Computed values

Within DFT-PBEsol, GeSi₂N₄ [No. 6] ((100)-plane biaxial strain: +1%) is found to have an average volume per atom of 11 Å3/atom.

Within DFT-PBE, HfSnO₄ [No. 88] is found to have an energy relative to the P4̄m2 phase of -16.28 meV atom⁻¹.

cubic Cs₃AlF₆ [No. 225] (ε_[111] = +2%, uniaxial) was studied in DFT (r2SCAN) (remark: without LO-TO splitting), where its highest Γ-point phonon frequency equals 564 cm^-1.

Within optB88-vdW, Pb₂HfSnO₆ [No. 225] (under an applied pressure of 4.5 GPa) (remark: doubtful) is found to have a directional harmonic mean hole mass ⟨1/mh*⟩⁻¹ of 0.798 m_e.

Within GW (G₀W₀@PBEsol), ZnGeN₂ [No. 166] is found to have a computed band-gap energy of 1.7 eV. Experiment gives ZnGeN2 (Pna21) a band gap of 3.2 eV.

Within rev-vdW-DF2, SnHfO₃ [No. 148] is found to have a directional harmonic mean hole mass ⟨1/mh*⟩⁻¹ of 0.578 m_e.

Within DFT-PBEsol, SrHfMo₂P₆ [No. 28] ((001)-plane biaxial strain: +1%) is found to have a cell length a of 5.790 Å, a unit-cell parameter b of 5.150 Å, a lattice constant c of 11.75 Å, a ρ of 6.102 g/cm³, a mean nearest-neighbor separation of 2.489 Å and a minimum first-shell coordination distance d_min of Sr of 2.976 Å.

A 2D sheet of MoS₂ (in-plane strain: +3%, biaxial) was studied in non-SCC DFTB+LJ (tight binding) (remark: without LO-TO splitting), where its highest Γ-point phonon frequency equals 698 cm^-1.

AlInN2 [R-3m] (+1.5% uniaxial strain along [0001]) was studied in DFT (LDA) (remark: without LO-TO splitting), where its highest Γ-point phonon frequency equals 611 cm^-1.

Mg₃P₂ [No. 224] (+1.5% biaxial (111) strain at constant perpendicular cell length) was studied in DFT-PBE (remark: without LO-TO splitting), where its highest Γ-point phonon frequency equals 367 cm^-1.

Within optB86b-vdW, rutile (TiO₂) ((100)-plane biaxial strain: -1.5%) is found to have an average volume per atom of 10 Å3/atom. As measured, unstrained TiO2 (P42/mnm) has a volume of 10.41 Å³/atom (diffraction).

A 2D sheet of BiSbBr₆ was studied in hybrid DFT (HSE06), where its computed band-gap energy equals 3.3 eV.

Within PBE0@PBE, NaPF6 [R-3] is found to have a computed band-gap energy of 10.6 eV.

Within DFT (LDA), LiAuSb [No. 131] is found to have a density of states within about 0.4 eV of the Fermi energy of 0.392 states/eV per atom and an energy relative to the F4̄3m ordering of 79.52 meV atom⁻¹.

Within DFT-PBEsol, 39R-SiC [R3m] (+2.25% uniaxial strain along [0001]) is found to have an average volume per atom of 11 Å3/atom. As measured, unstrained SiC (P3m1) has a volume of 10.35 Å³/atom (diffraction).

Hf₅Co₄Ni [No. 123] ((001)-plane biaxial strain: +3%) was studied in DFT (LDA), where its density of states within about 0.2 eV of the Fermi energy equals 1.033 states/eV per atom and its maximum local spin moment equals 0.000 μ_B.

Within DFT (r2SCAN), Zr₂Si₃O₁₀ [No. 5] is found to have a ρ of 1.721 g/cm³, a mean nearest-neighbor separation of 1.689 Å, a cell length a of 11.40 Å, a unit-cell parameter b of 12.70 Å, a lattice constant c of 7.777 Å and a ∠(a, c) of the conventional cell of 133.0 degrees.

Within DFT-PBE, V3MnCP2 [P-62m] is found to have a formation energy from the elements of -0.7 eV/atom.

Within DFT-PBE, MnRu₁₁C₄ [No. 38] is found to have a computed Eg sampled on the k-grid (possibly larger than the full-zone gap, set to 0 when less than 0.1 eV) of 0.00 eV.

CdZn3Se4 [Cm] (at 12 GPa) was studied in HSE06@PBE, where its computed direct band gap equals 2.383 eV. When CdZn3Se4 (alloy, F-43m) is measured, the band gap is 2.46 eV (film, 15 K, photoluminescence).

Ge₅Si₉ [No. 160] was studied in DFT-PBEsol, where its formation energy from the elements equals 0.0 eV/atom.

B20 CoSi ((001)-plane biaxial strain: -0.5%) was studied in GFN1-xTB (tight binding), where its strain energy per atom equals 0.617 meV atom⁻¹ and its mean in-plane normal stress in the tension-positive convention equals -1.763 GPa.

HfZr2NbO8 [P-4m2] (at 12 GPa) was studied in LDA (VWN) (remark: doubtful), where its density of states within about 0.4 eV of the Fermi energy equals 0.251 states/eV per atom.

Within PET-OMAD-S (machine-learned potential), HfVN₂ [No. 187] is found to have a compression modulus of 275 GPa.

HfGeW₂O₁₀ [No. 25] ((001)-plane biaxial strain: -1%) was studied in SevenNet-l3i5 (machine-learned potential), where its strain energy per atom equals 3.644 meV atom⁻¹ and its mean in-plane normal stress in the tension-positive convention equals -4.509 GPa.

Cu₂ZrP₂ [No. 164] ((0001)-plane biaxial strain: +1.6%) was studied in DFT (LDA), where its average volume per atom equals 15 Å3/atom.

Within DFT-PBE, PbCdSeTe [No. 38] (under an applied pressure of 2 GPa) is found to have a density of states within about 0.2 eV of the Fermi energy of 0.120 states/eV per atom.

W₂V₂Se₃Te₅ [No. 156] (spin-polarized, FM) was studied in rev-vdW-DF2, where its formation energy from the elements equals -0.3 eV/atom.

Within revPBE, WMoN₂ [No. 156] (under an applied pressure of 4 GPa) is found to have a computed band-gap energy of 0.0 eV.

PtV₂P₂Br₂ [No. 12] (ε_[100] = +1%, uniaxial) was studied in SevenNet-l3i5 (machine-learned potential), where its average volume per atom equals 20 Å3/atom.

MoReS3Se [P-6m2] (+3% biaxial strain in the (0001) plane) was studied in PBE+D3(BJ), where its εzz (z normal to the (0001) plane) equals -2.454 %.

CuPt-type Ga₂AsSb was studied in DFT (LDA) (remark: without LO-TO splitting), where its highest Γ-point phonon frequency equals 258 cm^-1.